Calculated properties

SevenNet-l3i5 (machine-learned potential) predicts that CoNiB (space group Fmmm) has a V/N of 8.7 Å³/atom. As measured, bulk HfO2 (monoclinic, P21/c) has a smallest direct gap of 5.61 eV (powder, 300 K, diffuse reflectance). HSE06@PBE predicts that the (100) surface of HfO2 (space group Pca21) (5.3 Å film) has a theoretical direct band gap of 5.891 eV. When CdSe (P63mc) is measured, the density is 5.74 g/cm³ (300 K). GGA-PBEsol predicts that B1 CdSe has an a-axis lattice constant of 5.636 angstrom, a D_calc of 7.102 g cm⁻³, an average nearest-neighbor distance of 2.818 angstrom and an average distance between Se and its 6 nearest neighbours of 2.818 angstrom. GGA-PBEsol gives a 2D sheet of InGaS2 (remark: doubtful) an IP of 6.55 eV. rVV10 predicts that the (110) surface of TlBi (space group F-43m) (14.5 Å film) (remark: doubtful: it includes the strain energy of another functional's geometry) has a specific surface energy of 0.28 J/m2. GGA-PBE predicts that boron on the carbon site in rock-salt TiC (space group Fm-3m) (1 out of 27) has a D(E) averaged from about 0.4 eV below to about 0.4 eV above EF of 0.170 states/eV per atom. PBE+D4 gives a 2D sheet of Ga2SeS (remark: doubtful: it includes the strain energy of another functional's geometry) a mixing energy relative to isostructural GaSe and GaS sheets of 4.049 meV/atom. PBE0@PBE gives the (010) Cd2ZnSeTe2 surface (space group Imm2) (film thickness 8.8 Å) a theoretical electronic band gap of 2.58 eV. WC predicts that the (111) surface of RhAl3 (space group Pm-3m) (4.4 Å film) (remark: doubtful: it includes the strain energy of another functional's geometry) has a specific surface energy of 0.98 J/m2. GGA-PBEsol gives AlInN2 (space group P-4m2) a bulk modulus K of 166 GPa. GGA-PBE predicts that the (11-20) surface of SnSi5 (space group P3m1) (6.0 Å film, hydrogen-capped) has an electron affinity (EA) of 3.38 eV. PBEsol+D3(BJ) gives oxygen on the nitrogen site (site 1 of 2) in β-Si3N4 (1 out of 16) (remark: doubtful: it includes the strain energy of another functional's geometry) a substitutional energy of 1.23 eV. GGA-PBEsol predicts that the (11-20) surface of MgZn3O4 (space group P3m1) (8.1 Å film) has an electron affinity (EA) of 4.22 eV. r²SCAN predicts that BeGa2Ti3 (space group P-3m1) has an E_form of -0.30 eV/atom. SevenNet-l3i5 (machine-learned potential) predicts that the (100) GeSc2S4 surface (space group I-4m2) (film thickness 5.2 Å) has a specific surface energy of 0.19 J/m2. r²SCAN gives a neutral lead vacancy (site 2 of 2) in Pb3Se2Te (space group Immm) (supercell of 30 atoms) a mean outward displacement of first-shell atoms from the defect site of 0.031 angstrom and a largest displacement of a host atom of 0.180 angstrom. When ZrO2 (P42/nmc) is measured, the band gap is 5.8 eV (tetragonal). GGA-PBE gives ZrO2 (space group P42/nmc) a theoretical electronic band gap of 4.04 eV. PBE+D3(BJ)+U gives Mg2CdZn3Se6 (space group P31m) a hole effective mass (harmonic mean over directions) of 0.381 m_0 and a MgZnSe2–CdZnSe2 mixing energy (P3m1 endmembers as reference) of -0.797 meV/atom. r2SCAN+D3(BJ) predicts that a 2D sheet of Nb2W2MoS10 (space group Cm) (2L) has a D(E) averaged from about 0.2 eV below to about 0.2 eV above EF of 0.329 states/eV per atom. In the lab, GeS (orthorhombic layered, Pnma) shows an ionisation energy of 5.74 eV (XPS). HSE06@PBE gives a 2D sheet of α-GeS (3L) an IP of 5.29 eV. PET-OMAD-S (machine-learned potential) predicts that NaScPd2 (space group P4/mmm) has a bulk modulus K of 49 GPa. DFT-LDA predicts that Al substituting for Ge (site 5 of 5) in SiGe5N8 (space group Pm) (1 in 10) (remark: doubtful: the moment doesn't fit the electron count, so bands are partly filled on this k-mesh) has a total spin magnetic moment of the cell of 0.586 Bohr magnetons and a highest spin magnetic moment among all atomic sites of 0.234 Bohr magnetons. PBE+D3(BJ) gives Pb substituting for Sb (3-fold site) in Sb2SSeI2 (space group P21/m) (1 in 8) a substitutional energy of 0.18 eV. PW91 gives RuPt4 (space group I4/mmm) a D(E) averaged from about 0.4 eV below to about 0.4 eV above EF of 1.279 states/eV per atom. DFT-LDA predicts that a 2D sheet of PtS2 (space group P-3m1) (5L) has an electron affinity (EA) of 5.21 eV. GGA-PBE predicts that the (100) W4BO surface (space group I-4m2) (film thickness 8.7 Å) has a D(E) averaged from about 0.2 eV below to about 0.2 eV above EF of 0.518 states/eV per atom. GGA-PBEsol predicts that the (110) RhO2 surface (space group P42/mnm) (film thickness 12.7 Å) has a D(E) averaged from about 0.2 eV below to about 0.2 eV above EF of 0.754 states/eV per atom. GGA-PBE gives Hf5TiN6 (space group P4/mmm) a D(E) averaged from about 0.4 eV below to about 0.4 eV above EF of 0.333 states/eV per atom. GGA-PBEsol predicts that Mg2ZnO3 (space group P-3m1) has a theoretical largest energy gap near the Fermi level of 3.041 eV and a theoretical energy gap between occupied and unoccupied states of 3.041 eV. PET-MAD-S 1.6 (machine-learned potential) gives antimony on the selenium site (site 5 of 8) in TaWMo2Se8 (space group P3m1) (1 out of 24) (remark: doubtful: it includes the strain energy of another functional's geometry) a substitutional energy of 2.13 eV. GGA-PBE predicts that a neutral Sr vacancy in SrAg2 (space group Imma) (24-atom cell, Ag-rich) has a defect formation energy of 1.29 eV. GGA-PBEsol predicts that a thin (001)-oriented layer of WMo (film thickness ~10 Å, {211}-oriented with respect to the parent cubic axes, Nb in place of the outermost W) has an average nearest-neighbor distance of 2.644 angstrom, a thickness excluding van der Waals radii of 8.780 angstrom and a shortest interatomic distance between a substituted site and the remainder of the film of 2.596 angstrom.